First-principles data

formula	space group	system	theory	remark	result	experiment
lutetium tantalate	I-4m2, #119	-	HSE06	-	formation energy -3.31 eV per atom	-
CaAu<sub>4</sub>Sb<sub>2</sub>	R-3m, #166	-	PBEsol	-	formation energy -0.29 eV per atom	-
CuLaTe	P-6m2, #187	-	SG4	-	volume 23.4 Å³ per atom	-
RuCs<sub>2</sub>ClBr<sub>5</sub>	I4mm, #107	-	r2SCAN	-	formation energy -1.37 eV per atom	-
ordered In<sub>0.2</sub>Ga<sub>0.8</sub>P	R3m, #160	-	SOGGA	-	hole mass (harmonic mean over directions) 0.261 m_e	-
AuCuK<sub>2</sub>O<sub>4</sub>	Amm2, #38	on the lattice of Rb2CuAuO4	mTASK	-	theoretical band gap 1.28 eV	-
NbNi2Al3	P4/mmm	-	GAM	-	lowest optical phonon at the zone centre (negative if imaginary) 138.5 cm⁻¹	-
Ag<sub>2</sub>LaSrAs<sub>2</sub>	P-3m1, #164	-	HSE06	without LO-TO splitting	highest zone-center phonon 190 cm⁻¹	-
TaNO	C2/m	-	AK13	-	mean electronic relative permittivity 6.593; long-wavelength refractive index (mean over directions) 2.568	-
RuMoVTa	F-43m, #216	-	PBEsol	without LO-TO splitting	highest zone-center phonon 240 cm⁻¹	-
PdCs<sub>2</sub>O<sub>2</sub>	Cmc2<sub>1</sub>, #36	-	PBEsol	-	transverse speed of sound in a polycrystal 1.614 km/s; elastic Debye temperature 199.1 K	-
CuIrMg<sub>4</sub>Ge<sub>2</sub>	P-6m2, #187	-	PBEsol	without LO-TO splitting	highest zone-center phonon 324 cm⁻¹	-
Cu<sub>7</sub>Co	Fmmm, #69	-	PBEsol+DMFT	-	largest lasting moment of a d shell in the paramagnet 1.241 μB; largest instantaneous moment of a d shell 1.675 μB; mass enhancement of the quasiparticles 3.608	-
Mg3Ir2PdIn3	P-62m	-	SevenNet-l3i5 (machine-learned potential)	-	shear modulus (Hill average) 30.24 GPa; Young's modulus (Hill average) 82.93 GPa; elastic constant C11 175.6 GPa; elastic constant C12 107.2 GPa; elastic constant C13 83.27 GPa; elastic constant C33 111.1 GPa	-
Hg<sub>2</sub>GeO<sub>4</sub>	Fddd, #70	-	PET-OMat-S (machine-learned potential)	-	mean lattice thermal conductivity at 300 K 1.927 W/(m K); mean lattice thermal conductivity at 300 K with a single isotope of each element 1.935 W/(m K)	-
2H-SnS2	P-3m1	+0.8% uniaxial strain along [11-20]	r2SCAN+D3(BJ)	-	volume 23.1 Å³ per atom	-
ScLiSe<sub>2</sub>	P-3m1, #164	-	rSCAN	-	electron effective mass 0.65 electron masses	-
WYO<sub>4</sub>	C2/c, #15	-	PBEsol	-	formation energy -2.76 eV per atom	-
SnHfO<sub>4</sub>	C2/m, #12	-	rVV10	-	lowest optical phonon at the zone centre (negative if imaginary) 73.03 cm⁻¹	-
AlRbSiO<sub>4</sub>	I-4, #82	-	SCAN+rVV10	-	electron effective mass 0.50 electron masses	-
MoMgSe<sub>4</sub>	C2/c, #15	-1.5% biaxial strain in the (010) plane	r2SCAN+rVV10	without LO-TO splitting	highest zone-center phonon 330 cm⁻¹	-
TaNbRh4Al6	I4/mmm	-	PBEsol	-	lowest optical phonon at the zone centre (negative if imaginary) 108.1 cm⁻¹	-
ScGaAl2N4	P3m1	-	PET-OMat-S (machine-learned potential)	without LO-TO splitting	highest zone-center phonon 751 cm⁻¹	-
Rb3Sc2AlSb3H3	R3	-	HISS+SOC	-	theoretical smallest direct gap 2.412 eV	-
Mg<sub>2</sub>SrCs<sub>2</sub>S<sub>4</sub>	C2/m, #12	+0.8% biaxial strain in the (001) plane	PBEsol	-	volume 29.1 Å³ per atom	-
ScNi4Au	F-43m	+3.6% uniaxial strain along [111]	SOGGA	-	volume 12.8 Å³ per atom	-
SrMgAu2	P4/mmm	-	r2SCAN	doubtful	mean Fermi velocity 7.159 10⁵ m/s	-
GeBi<sub>4</sub>Te<sub>7</sub>	P-3m1, #164	-0.8% uniaxial strain along [11-20]	rVV10	-	theoretical band gap 0.40 eV	unstrained GeBi4Te7 (P-3m1): band gap 0.21 eV (powder, temperature dependence of resistivity in the intrinsic region)
ordered Cs<sub>1.5</sub>K<sub>0.5</sub>AuAs<sub>0.5</sub>P<sub>0.5</sub>	Pm, #6	+2% biaxial strain in the (001) plane	HSE06	-	theoretical band gap 1.51 eV	-
H<sub>4</sub>SnP<sub>2</sub>F<sub>2</sub>	C2/m, #12	-1% biaxial strain in the (001) plane	PET-OMAD-S+D3(BJ) (machine-learned potential)	-	lowest optical phonon at the zone centre (negative if imaginary) 51.84 cm⁻¹	-
Sn<sub>2</sub>PtBa	R-3m, #166	-	r2SCAN+SOC	-	theoretical band gap 0.00 eV	-
ordered CsNaCdTe<sub>1.5</sub>Se<sub>0.5</sub>	C2, #5	-	r2SCAN	-	electron effective mass 0.21 electron masses	-